{"compound": "orthorhombic ordered Si₁.₅Ge₀.₅C", "space_group": "Imm2", "system": "-1% isotropic strain within the (001) plane", "method": "GGA-PBE", "atomic volume [A^3/atom]": 13.2}
{"compound": "hexagonal MoP", "method": "revPBE+SOC", "N(E) within ~0.2 eV of EF [states/eV per atom]": 0.402, "avg. Fermi velocity vF [10⁵ m/s]": 6.012}
{"compound": "orthorhombic ordered In₀.₇₅Ga₀.₂₅Te₀.₈₇₅S₀.₁₂₅", "space_group": "Amm2", "system": "at 2 gigapascals", "method": "r²SCAN", "atomic volume [A^3/atom]": 29.1}
{"compound": "tetragonal ordered W₀.₅Mo₀.₅O₃", "space_group": "P4mm", "method": "HSE", "theoretical electronic band gap [eV]": 1.19}
{"compound": "CSiO4", "space_group": "Imm2", "method": "MACE-MPA-0+D3(BJ) (machine-learned potential)", "remark": "without LO-TO splitting", "highest optical phonon frequency at Γ [cm-1]": 1240}
{"compound": "WNbS₃Se", "system": "two-dimensional (2D) nanosheet, +0.75% in-plane uniaxial strain perpendicular to the shortest lattice vector", "method": "r²SCAN", "N(E) within ~0.2 eV of EF [states/eV per atom]": 0.469}
{"compound": "cubic K₂WTlF₆", "space_group": "Fm3̄m", "method": "GGA-PBEsol", "formation energy from the elements [eV/atom]": -2.04}
{"compound": "tetragonal CdSn₃Cu₂O₆", "space_group": "P4mm", "method": "r²SCAN", "remark": "doubtful", "maximum site-projected spin moment [Bohr magnetons]": 0.239}
{"compound": "1T-HfSe2", "space_group": "P-3m1", "system": "+1.6% uniaxial strain along [11-20], other dimensions held", "method": "PBE+D3(BJ)", "remark": "doubtful", "total (electronic + ionic) dielectric constant": 42.0, "experiment": "unstrained HfSe2 (P-3m1): static permittivity = 38.2 (in the basal plane, infrared reflectivity)"}
{"compound": "Ag3Sb", "space_group": "Pmm2", "method": "GGA-PBEsol", "remark": "without LO-TO splitting", "highest optical phonon frequency at Γ [cm-1]": 155}
{"compound": "Mg₂GeBr₆", "system": "two-dimensional (2D) nanosheet", "method": "PW91", "ionization potential [eV]": 6.61}
{"compound": "rhombohedral HgGaTe₂", "space_group": "R3̄m", "system": "keeping the InGaTe₂ lattice", "method": "revPBE+D3", "avg. Fermi velocity vF [10⁵ m/s]": 10.48}
{"compound": "cubic Hf₃Co₂Ge", "space_group": "Fd3̄m", "method": "GGA-PBE", "magnetization M [μB/atom]": 0.00}
{"compound": "Sn5Ge3O8", "space_group": "Cm", "system": "at 0.5 GPa", "method": "rev-vdW-DF2", "first-shell O bond distance (max.) [Å]": 2.419, "relative volume change [%]": -1.991}
{"compound": "Sr2CuS3", "space_group": "P-6", "system": "on the lattice of Ba2CuS3", "method": "GGA-PBE", "average nearest-neighbor distance [Å]": 2.526, "mean distance between the Sr site and its first-shell neighbors [Å]": 3.092}
{"compound": "monoclinic In₂AlBAs₄", "space_group": "Cm", "method": "GGA-PBEsol", "atomic volume [A^3/atom]": 22.7}
{"compound": "tetragonal ZrO₂", "space_group": "P4₂/nmc", "method": "GGA-PBE", "remark": "without LO-TO splitting", "highest optical phonon frequency at Γ [cm-1]": 620, "experiment": "highest zone-centre phonon = 648 cm⁻¹ (tetragonal, powder, Raman spectroscopy)"}
{"compound": "hexagonal MgS", "space_group": "P6₃mc", "system": "ε_biax = +3% in the (0001) plane, all other strains zero", "method": "GGA-PBEsol", "electron effective mass [m₀]": 0.25}
{"compound": "cubic PbGe", "space_group": "F4̄3m", "system": "+1.6% axial strain along [111] at fixed cross-section", "method": "PET-OMAD-S (machine-learned potential)", "E(ε) − E(0) [meV/atom]": 1.224, "uniaxial stress (tension positive) [GPa]": 0.746}
{"compound": "tetragonal GdCuSb₂", "space_group": "P4/nmm", "system": "-1.5% isotropic strain within the (100) plane", "method": "GGA-PBE", "theoretical electronic band gap [eV]": 0.00}
{"compound": "hexagonal WS₂", "space_group": "P6₃/mmc", "system": "+0.5% isotropic strain within the (0001) plane", "method": "PBE+D3(BJ)", "theoretical electronic band gap [eV]": 0.89, "experiment": "unstrained WS2 (P63/mmc): band gap = 1.35 eV (indirect)"}
{"compound": "rhombohedral RbLuSe₂", "space_group": "R3̄m", "system": "uniaxial strain ε = -3% along [0001]", "method": "PW91", "theoretical electronic band gap [eV]": 2.00}
{"compound": "rock-salt AlAs", "space_group": "Fm-3m", "method": "GGA-PBE", "atomic volume [A^3/atom]": 18.7, "experiment": "AlAs (F-43m): volume = 22.67 Å³/atom (diffraction)"}
{"compound": "HfZrO4", "space_group": "Pmmn", "system": "-0.8% uniaxial strain along [100]", "method": "GGA-PBEsol", "a [Å]": 3.540, "unit-cell edge length b [Å]": 3.586, "lattice constant c [Å]": 10.32, "calculated density [g/cm^3]": 8.461, "average nearest-neighbor distance [Å]": 2.064, "min. Zr–1NN distance [Å]": 2.065}
{"compound": "rhombohedral BeZrCTe", "space_group": "R3m", "method": "rev-vdW-DF2", "formation energy from the elements [eV/atom]": 0.25}
{"compound": "rhombohedral ordered In₀.₅Ga₀.₅N", "space_group": "R3m", "system": "+2.25% isotropic strain within the (0001) plane", "method": "PET-OMat-S (machine-learned potential)", "E(ε) − E(0) [meV/atom]": 12.19, "avg. in-plane stress (+ = tension) [GPa]": 6.075}
{"compound": "tetragonal SiO₂", "space_group": "I4₁/amd", "method": "LDA", "min. optical phonon freq. at Γ (imag. as negative) [cm-1]": 345.3, "average high-frequency dielectric constant": 3.235, "long-wavelength refractive index n∞ averaged over polarisation directions": 1.799, "birefringence (ne − no)": 0.019, "experiment": "SiO2 (amorphous): electronic permittivity = 2.13 (293 K, square of refractive index); SiO2 (phase not stated): size of the birefringence = 0.009; SiO2 (quartz, P3121): refractive index = 1.553 (at 589.3 nm, 293 K)"}
{"compound": "orthorhombic TiMoSi₂", "space_group": "Pmc2₁", "system": "+0.75% isotropic strain within the (100) plane", "method": "PET-MAD-S 1.6 (machine-learned potential)", "atomic volume [A^3/atom]": 14.3}
{"compound": "trigonal Al₂NP", "space_group": "P3m1", "method": "PBE+D3(BJ)", "calculated density [g/cm^3]": 3.043, "average nearest-neighbor distance [Å]": 2.106, "a [Å]": 3.293, "lattice constant c [Å]": 11.49, "mean distance between the Al site and its first-shell neighbors [Å]": 2.148}
{"compound": "trigonal ordered AlTe₀.₂₅Se₀.₅S₀.₂₅", "space_group": "P3m1", "method": "r²SCAN+D3(BJ)", "theoretical minimum direct band gap [eV]": 1.939}
{"compound": "orthorhombic LiScSe₂", "space_group": "Pna2₁", "system": "keeping the LiInSe₂ lattice", "method": "LDA", "electron effective mass [m₀]": 2.55}
{"compound": "tetragonal Mn₆AgZnN₂", "space_group": "P4/mmm", "method": "SevenNet-0 (machine-learned potential)", "B0 [GPa]": 69}